Simulation summary

| compound | symmetry | system | method | remark | atomic volume [Å^3/atom] | experiment |
|---|---|---|---|---|---|---|
| tetragonal V4SiSb2 | I4/mcm | - | PBE | - | 16 | - |
| monoclinic In4As2NSb | Pm | - | PET-OMat-S (machine-learned potential) | - | 27 | - |
| rhombohedral Fe2RuBiO6 | R3 | - | PBE | not the ground state | 12 | - |
| orthorhombic Sn3GeO8 | Pmm2 | - | rigid-ion Morse (force field) | - | 11 | - |
| PtTe2 | P-3m1 | - | LDA | - | 24 | volume 24.43 Å³/atom (diffraction) |
| theta-Al2O3 | C2/m | +2% uniaxial strain along [001] | PET-OMAD-S (machine-learned potential) | - | 9 | unstrained Al2O3 (C2/m): volume 9.37 Å³/atom (diffraction) |
| orthorhombic titanium orthosilicate | Cmmm | (001) in-plane biaxial strain of -0.5% | LDA | - | 9 | - |
| cubic TiGe | F-43m | - | PW91 | - | 25 | - |
| low cristobalite (silicon dioxide) | - | (001) in-plane biaxial strain of +2.4% | non-SCC DFTB (tight binding) | - | 14 | unstrained SiO2 (P41212): volume 14.36 Å³/atom (301 K, diffraction) |
| β-cuprous mercuric iodide | I-42m | uniaxial strain ∥ [110]: -2.4% | PBE | - | 35 | unstrained Cu2HgI4 (I-42m): volume 32.45 Å³/atom (diffraction) |
| monoclinic Al2Ga2N3P | Pm | - | PBEsol | - | 13 | - |
| rhombohedral potassium niobium oxide | - | - | PBE | - | 13 | KNbO3 (P4mm): volume 12.98 Å³/atom (diffraction) |
| CsNaPb2F6 | R3 | - | SevenNet-0 (machine-learned potential) | - | 21 | - |
| cubic Cr4MgCoO8 | F-43m | - | r²SCAN | not the ground state | 10 | - |
| B2 nickel monoaluminide | - | - | PET-OMAD-S (machine-learned potential) | - | 12 | volume 11.96 Å³/atom (diffraction) |
| orthorhombic PtPd2Cs2S4 | Fmmm | - | r²SCAN | - | 27 | - |
| monoclinic Co3TaCu2 | Cm | - | PET-OMat-S (machine-learned potential) | - | 12 | - |
| tetragonal Cd4S2TeSe | P4mm | - | rVV10 | - | 25 | - |
| hexagonal MgCu6O4 | P63mc | - | PBE | - | 12 | - |
| tetragonal HgPbSSe | P4/mmm | - | PET-OMat-S (machine-learned potential) | - | 26 | - |
| monoclinic yttrium orthoniobate | P21/c | - | r²SCAN | - | 13 | YNbO4 (C2/c): volume 12.22 Å³/atom (diffraction) |
| WSe3 | P4/ncc | - | r²SCAN+D3(BJ) | - | 29 | - |
| monoclinic AlGa2ScN4 | Cm | - | PBE | - | 10 | - |
| orthorhombic Ni2Y3GeSi | Pbcm | - | PBE | - | 19 | - |
| trigonal trimagnesium diphosphide | P-3m1 | - | PBEsol | - | 19 | Mg3P2 (Pn-3m): volume 20.75 Å³/atom (diffraction) |
| monoclinic Hf5Sr | P2/m | uniaxial strain ∥ [010]: +1.5% | PBEsol | - | 24 | - |
| rhombohedral FeRuBi2O6 | R3 | (0001) in-plane biaxial strain of -0.8% | MACE-MPA-0 (machine-learned potential) | - | 13 | - |
| orthorhombic GeTiO4 | Pmn21 | - | LDA | - | 10 | - |
| Ag3Cu3Sn2 | Pmm2 | - | AM05 | - | 16 | - |
| orthorhombic CdZnSeTe | Pmm2 | uniaxial strain ∥ [010]: +2% | PBE+D4 | - | 29 | - |
| tetragonal Cr2Na6O8BrCl | P4mm | - | PET-OMat-S (machine-learned potential) | - | 17 | - |
| In5AlN6 | P-4m2 | +2.25% biaxial strain in the (001) plane | GFN1-xTB (tight binding) | - | 17 | - |